NbS (P-6m2, No. 187) | PBEsol | logarithmic mean energy of the phonons that couple: 19.3 meV | London penetration depth without defects: 49 nm | coherence length without defects: 19 nm | spread of the superconducting gap over the Fermi surface: 50 % | product of λ and the phonons' mean square energy: 715 meV²
defect chalcopyrite In2HgTe4 | r²SCAN | magnetic moment: 0.00 μB per atom
tetragonal PdO (P42/mmc) | r2SCAN+rVV10 | formation energy: -0.61 eV per atom; vs experiment: formation enthalpy -112.6 kJ/mol (298 K)
Ti2ScN3 (P-3m1, No. 164) | PBEsol | resistivity at 300 K of a square wire 8 nm wide: 30.3 μΩ cm
HfTiTc (I4mm) | r²SCAN | density: 10.25 g/cm³ | energy above competing phases: 34 meV/atom | cohesive energy: 6.13 eV/atom | states at Fermi level: 0.59 per eV per atom
Y2KS3 (P-3m1, No. 164) | r2SCAN+rVV10 | density: 3.65 g/cm³ | energy above competing phases: 9 meV/atom | cohesive energy: 5.37 eV/atom | states at Fermi level: 0.23 per eV per atom
VAcO4 (I41/amd, No. 141) | r²SCAN | volume: 16.3 Å³ per atom
Zr2BeP2 (P63/mmc) | r²SCAN | volume: 15.6 Å³ per atom
TiOF2 (P4/mmm) | r²SCAN | electronic permittivity: 4.13 | lowest optical vibration: -364 cm⁻¹ | highest vibration at Γ, with the longitudinal shift: 985 cm⁻¹ | largest principal refractive index: 2.61 | largest principal Born charge of Ti: 11.30 e
Y4SiBi3 (I4/mmm) | r²SCAN | magnetic moment: 0.00 μB per atom
Pd5InS (P4/mmm) | r2SCAN, from the Fermi surface | mean plasma frequency: 3.26 eV
BiCl3 (Pnnm, No. 58) | HSE06 | calculated least direct gap: 3.81 eV
TlCa2N (Cmcm, No. 63) | r²SCAN | density: 5.60 g/cm³ | energy above competing phases: -23 meV/atom | cohesive energy: 3.56 eV/atom | states at Fermi level: 0.29 per eV per atom
RhTi2H2 (I4/mmm, No. 139) | PBE | volume: 10.0 Å³ per atom
Lu2TaAlC2 (P63/mmc) | r²SCAN | width of the hyperbolic range of photon energy: 0.25 eV | chroma C*: 8 | lightness L*: 76 | redness a*: 4 | yellowness b*: 7 | least plasma energy over polarisations: 1.87 eV
MnSe (P4/nmm, No. 129) | r2SCAN+rVV10 | magnetic moment: 0.00 μB per atom
Sb3O4Cl (P2/c, No. 13) | r2SCAN+rVV10 | magnetic moment: 0.00 μB per atom
CeLi2Br6 (P-31m, No. 162) | HSE06 | calculated least direct gap: 2.30 eV
Ti4La4SrO15 (P3c1, No. 158) | r²SCAN | electronic permittivity: 5.28 | lowest optical vibration at Γ: 43 cm⁻¹ | highest vibration at Γ, with the longitudinal shift: 789 cm⁻¹ | mean frequency of the polar vibrations: 117 cm⁻¹
γ-GaSe (R3m) | r2SCAN+rVV10 | calculated Kane energy of the transition across the least direct gap: 2.92 eV
BeGeN2 (Pmc21) | DD-r2SCANH with spin-orbit coupling | excess of the least direct gap over the band gap by DD-r2SCANH: 0.00 eV
IrLu2H2 (I4/mmm, No. 139) | r2SCAN+rVV10 | volume: 13.5 Å³ per atom
SnCuCsS3 (P2221, No. 17) | the Wannier-Mott model (on r2SCAN's masses and permittivity) | binding energy of the exciton by the Wannier-Mott model: 0.070 eV | radius of the exciton by the Wannier-Mott model: 16.0 Å
CaSi2 (I41/amd, No. 141) | r2SCAN+rVV10 | volume: 20.3 Å³ per atom; vs experiment: CaSi2 (P-3m1): volume 22.25 Å³/atom (diffraction)